compound, space group, system, method, result, measured
orthorhombic Ge1 O6 Ti2, #21, uniaxial strain ∥ [100]: +2.4%, CHGNet 0.3.0 (machine-learned potential), "strain-induced change in total energy 1.185 meV per atom; uniaxial stress (+ tensile, − compressive) 0.848 GPa", -
hexagonal Mn4 Sc1 Ta1, #187, (0001) in-plane biaxial strain of +0.8%, DFT (PBE), theoretical band gap Eg 0.00 eV, -
Cs2LiScCl6, R-3m, "+3.6% biaxial strain in the (10-10) plane, other dimensions held", DFT (PBEsol), strain-induced change in total energy 9.173 meV per atom; average in-plane stress (σxx + σyy)/2 (tensile > 0) 1.369 GPa, -
rhombohedral Bi2 Ga1 In1, #160, -, rSCAN, average DOS within approximately ±0.2 eV of the Fermi level 0.072 states/eV per atom, -
trigonal Al2 In1 N3, #164, (0001) in-plane biaxial strain of +2%, PBEsol+D3, conduction-band effective mass 0.34 mₑ, -
zinc blende aluminum nitride, -, (111) in-plane biaxial strain of -1%, PET-OMAD-S (machine-learned potential), strain-induced change in total energy 3.008 meV per atom; average in-plane stress (σxx + σyy)/2 (tensile > 0) -4.738 GPa, -
cubic Hf1 N4 Zr3, #221, -, DFT (PBEsol), lowest zone-centre optic mode frequency (negative when imaginary) 166.6 cm-1, -
Sn2VTe3S2Se, P3m1, -, DFT (LDA), net magnetization 0.13 μ_B/atom, -
monoclinic I8 Ti1 Zr1, #5, (100) in-plane biaxial strain of -1.5%, DFT (LDA), theoretical band gap Eg 0.85 eV, -
PtTe2, P-3m1, -, r2SCAN+rVV10, mean atomic volume 25.0 Å³/atom, volume 24.43 Å³/atom (diffraction)
Mg3ZnSe4, Cmmm, -, r2SCAN+rVV10, theoretical band gap Eg 0.89 eV, -
cubic BaTiO3, Pm-3m, +2% biaxial strain in the (111) plane, rigid-ion Morse (force field), strain-induced change in total energy 11.49 meV per atom; average in-plane stress (σxx + σyy)/2 (tensile > 0) 6.918 GPa, -